1. Cs3RbAu7Sn2 (R3m): PBEsol mean atomic volume 30.4 Å³ per atom
2. L12 FePd3 (#221): MEAM (force field) mean atomic volume 14.2 Å³ per atom
3. hexagonal MnVC2 (#187): PBEsol mean atomic volume 8.2 Å³ per atom
4. CdI2-type platinum diselenide: PBE+D3(BJ) mean atomic volume 19.8 Å³ per atom; vs measured: volume 20.18 Å³/atom (diffraction)
5. CsRb6Na5O12 (Pmm2): MACE-MPA-0 (machine-learned potential) mean atomic volume 19.9 Å³ per atom
6. L10 AuAg (#123): PBE mean atomic volume 17.8 Å³ per atom
7. tetragonal NbCoNiSi2 (#119): SevenNet-0 (machine-learned potential) (remark: doubtful: it relaxed to a cell whose proportions differ from the given one's by over 8%) mean atomic volume 13.0 Å³ per atom
8. cubic Al3GaN4 (#215): PBEsol mean atomic volume 10.7 Å³ per atom
9. cubic Sc3InN4 (#221): r²SCAN mean atomic volume 11.8 Å³ per atom
10. orthorhombic WTiO4 (#47): PBEsol mean atomic volume 10.8 Å³ per atom
11. Ta2C (I4/mcm): MACE-MPA-0 (machine-learned potential) mean atomic volume 13.0 Å³ per atom; vs measured: Ta2C (P-3m1): volume 13.77 Å³/atom (293 K, diffraction)
12. tetragonal AlIn2GaTe4 (#97): PET-OMat-S (machine-learned potential) mean atomic volume 30.7 Å³ per atom
13. rock-salt hafnium mononitride (#225): MACE-MPA-0 (machine-learned potential) mean atomic volume 11.6 Å³ per atom; vs measured: volume 11.53 Å³/atom (diffraction)
14. tetragonal Li3Ag2 (#123): PBEsol mean atomic volume 15.8 Å³ per atom
15. monoclinic Sb4SSeTe4 (#8): PBE+D3(BJ) mean atomic volume 29.1 Å³ per atom
16. trigonal CdSnSb2 (#156): PET-OMat-S (machine-learned potential) mean atomic volume 36.5 Å³ per atom
17. trigonal Mg4SnSi3N8 (#156): PET-OMAD-S+D3(BJ) (machine-learned potential) mean atomic volume 11.3 Å³ per atom
18. rock-salt CdS (Fm-3m): PBE mean atomic volume 20.8 Å³ per atom; vs measured: CdS (F-43m): volume 24.81 Å³/atom (diffraction)
19. cubic aluminum (#225): r²SCAN mean atomic volume 15.9 Å³ per atom; vs measured: volume 16.41 Å³/atom (diffraction)
20. In2GaAlN4 (I-4): r2SCAN+D3(BJ) mean atomic volume 12.9 Å³ per atom
21. tetragonal ZnHgTe2 (#115): PBEsol mean atomic volume 31.2 Å³ per atom
22. monoclinic zirconium titanate (#7): MACE-MPA-0 (machine-learned potential) mean atomic volume 11.4 Å³ per atom
23. monoclinic Ga5AlN6 (#8): SevenNet-l3i5 (machine-learned potential) mean atomic volume 11.5 Å³ per atom
24. B33 ZrNi: PET-OMat-S (machine-learned potential) mean atomic volume 16.7 Å³ per atom; vs measured: volume 16.65 Å³/atom (diffraction)
25. tetragonal RhPtPb4 (#97): r²SCAN mean atomic volume 23.0 Å³ per atom
26. cubic CsHgCl3 (#221): PBE mean atomic volume 31.5 Å³ per atom; vs measured: volume 32.20 Å³/atom (diffraction)
27. tetragonal LuOs2Si2 (#139): PET-OMAD-S (machine-learned potential) mean atomic volume 16.1 Å³ per atom
28. cubic indium(III) nitride: revTPSS mean atomic volume 15.9 Å³ per atom; vs measured: InN (P63mc): volume 15.39 Å³/atom (diffraction)
29. orthorhombic silicon diselenide (#72): PBE+D3(BJ) mean atomic volume 27.0 Å³ per atom; vs measured: volume 28.25 Å³/atom (diffraction)
30. TaNbTe4Se4 (P2): PBEsol mean atomic volume 25.4 Å³ per atom
31. rhombohedral MgZn4Te5 (#160): PET-OMat-S (machine-learned potential) mean atomic volume 30.5 Å³ per atom
32. rhombohedral MgCdZn3S5 (#160): PET-OMat-S (machine-learned potential) mean atomic volume 21.9 Å³ per atom